Calculated properties

half-Heusler HfCoSb (F-43m) | r2SCAN+D3 | bulk modulus: 158 GPa
gadolinium hexaboride (Pm-3m, no. 221) | vdW-DF3-opt2 | isotropic modulus of rigidity: 98.3 GPa | E_iso: 248 GPa | ν_iso: 0.261 | elastic tensor component C11: 471 GPa | elastic tensor component C12: 23.5 GPa | elastic tensor component C13: 23.5 GPa; vs measured: Young's modulus 209 GPa (polycrystal, 96.7% dense), C11 467 GPa (single crystal, 200 K, ultrasonic), C12 51 GPa (single crystal, 200 K, ultrasonic)
GdAg2 (I4/mmm) | PBEsol | heat of formation: -0.29 eV/atom
Pb3BiV3O12 (lead bismuth vanadium oxide) (Cc, no. 9) | r2SCANh | cell volume per atom: 16.4 Å^3/atom
stibnite Sb2S3 (Pnma) | PBE0 (remark: the highest of several in any direction) | wavenumber of the LO mode at the zone centre: 367 cm⁻¹
pyrite-type nickel diselenide (Pa-3, no. 205) | r2SCAN | spin moment of nickel: 1.22 μB
tetragonal bismuthyl iodide | r2SCAN | cell volume per atom: 25.7 Å^3/atom; vs measured: volume 24.34 Å³/atom (295 K, diffraction)
Co2SiO4 (Pnma) | vdW-DF2 | a: 10.570 Å | unit-cell parameter b: 6.110 Å | c: 4.909 Å; vs measured: a = 10.287, b = 5.989, c = 4.778 Å (55 K, diffraction, on the paper's own axes)